## B2S2O9 in C2
DFT (PBE) results
calculated Eg: 6.66 eV

## TlTaN2 in I-42d
r2SCAN+rVV10 results
calculated Eg: 1.68 eV

## NaCo4S4 in I4/m
DFT (r2SCAN) results
calculated Eg: 0.00 eV

## Li6Ca3Mg2O8 in R3m
DFT (r2SCAN) results
calculated Eg: 4.64 eV

## NiPS3 in C2/m
r2SCAN+rVV10 results
calculated Eg: 1.57 eV
expt.: band gap 1.6 eV

## LuCuO2 in P63/mmc
DFT (r2SCAN) results
calculated Eg: 2.76 eV

## Sr2SiO3(CO3) in P21
hybrid DFT (HSE06) results
calculated Eg: 6.51 eV

## Lu4B2O9 in P1
hybrid DFT (HSE06) results
calculated Eg: 6.15 eV

## Li4AgCrCl8 in Cmmm
r2SCAN+U results
calculated Eg: 1.72 eV

## NH4I3 in R3m
r2SCAN+D4 results
calculated Eg: 1.69 eV

## Zn2P2Se6 (zinc phosphorus triselenide) in R-3
DD-r2SCANH with spin-orbit coupling results
calculated Eg: 2.45 eV

## CsK2Sb in Fm-3m
r2SCAN+rVV10 results
calculated Eg: 1.71 eV
expt.: band gap 1.0 eV

## Na3TaO4 (sodium orthotantalate) in P2/c
hybrid DFT (HSE06) results
calculated Eg: 6.32 eV

## BaY2Se4 in Pm
HSEsol results
calculated Eg: 2.21 eV

## In2SiBr6 in Fm-3m
hybrid DFT (HSE06) results
calculated Eg: 1.63 eV

## SrLuCuSe3 in Cmcm
hybrid DFT (HSE06) results
calculated Eg: 1.90 eV

## SrB2O4 (strontium metaborate) in C2/c
hybrid DFT (HSE06) results
calculated Eg: 6.83 eV

## Ba2CaPoO6 in C2/m
an optimally tuned hybrid with spin-orbit coupling results
calculated Eg: 4.16 eV

## Ti3Ni4Sb4 in I-42m
hybrid DFT (HSE06) results
calculated Eg: 0.82 eV

## Mn2Ge in P4/nmm
DFT (r2SCAN) results
calculated Eg: 0.00 eV

## LiTi4Ga5 in P4/m
DFT (r2SCAN) results
calculated Eg: 0.00 eV

## Ac2MgSiO6 in Cmc21
DFT (r2SCAN) results
calculated Eg: 4.58 eV

## TlAuBr2Cl2 in C2/c
hybrid DFT (HSE06) results
calculated Eg: 2.38 eV

## Si2O3(SO4) in C2
r2SCAN0 results
calculated Eg: 9.08 eV